Computed values

Within DFT-PBEsol, MnCo [P-6m2] is found to have a cell volume per atom of 10.1 A^3/atom. ordered TlAl<sub>0.5</sub>Ga<sub>0.5</sub>SeTe [R3m] (1/1 superlattice) was studied in PBE+D3(BJ), where its density equals 6.409 g cm⁻³, its mean NN distance equals 2.652 Å, its a-axis length equals 4.069 Å, its c equals 49.80 Å, its mean Ga–neighbor distance (4 nearest neighbors) equals 2.583 Å and its mean Al–neighbor distance (4 nearest neighbors) equals 2.563 Å. hexagonal lanthanum(III) bromide was studied in DFT (LDA), where its calculated band gap E<sub>g</sub> equals 3.11 eV. Experiment gives LaBr3 (P63/m) a band gap of 5.9 eV. ordered RhSi<sub>0.5</sub>Ge<sub>0.5</sub> [Pmc2<sub>1</sub>] (1/1 superlattice) was studied in SevenNet-0 (machine-learned potential), where its K<sub>0</sub> equals 159 GPa. Within PET-OMat-S (machine-learned potential), AgGaSTe [P3m1] is found to have a cell volume per atom of 22.0 A^3/atom. Pt4GeSi3 [Pm] was studied in DFT-PBEsol, where its heat of formation equals -0.67 eV atom⁻¹. Within DFT-PBE, ordered ScTa<sub>0.5</sub>Nb<sub>0.5</sub>O<sub>4</sub> [Pmma] (2/2 superlattice) is found to have a heat of formation of -3.11 eV atom⁻¹. AgInS2 [P-4m2] was studied in PBE+D3(BJ), where its calculated band gap E<sub>g</sub> equals 0.24 eV. Measurements on AgInS2 (chalcopyrite, I-42d) find a band gap of 1.87 eV (300 K). A 2D form of vanadium disulfide (VS<sub>2</sub>) (bilayer, one layer rotated by 180°, S at the hollow site) was studied in hybrid DFT (HSE06), where its magnetic moment per atom equals 0.33 Bohr magnetons per atom. α-FeSO4 [Cmcm] was studied in DFT-PBEsol, where its largest on-site spin moment equals 3.516 μB. When it is measured, the ordered moment is 4.1 μB (orthorhombic, for Fe, 4.2 K). Within PBEsol+D3(BJ), a 2D form of BiSbSe<sub>2</sub>Te (2L, parallel, top-layer Se over bottom-layer Bi) is found to have a valence band maximum below the vacuum level of 5.15 eV. Within PBE+SOC, MoSiC<sub>2</sub> [P6<sub>3</sub>mc] is found to have a DOS within ~0.4 eV of E<sub>F</sub> of 0.457 states/eV per atom. A 2D form of Cd<sub>2</sub>AsI (bilayer, 180° twist, I on top of As) was studied in revPBE+D3(BJ)+SOC (remark: doubtful), where its valence band maximum below the vacuum level equals 3.89 eV. Within MACE-MPA-0 (machine-learned potential), ordered Ta<sub>0.25</sub>Nb<sub>0.75</sub>C [Pmm2] is found to have a heat of formation of -0.48 eV atom⁻¹. A 2D form of tungsten disulphide (WS<sub>2</sub>) (180°-twisted bilayer, S-on-S stacking) was studied in PBEsol0, where its calculated band gap E<sub>g</sub> equals 2.89 eV. Within PBE+D3(BJ), a sheet of InGaS2 is found to have a calculated direct band gap of 2.103 eV.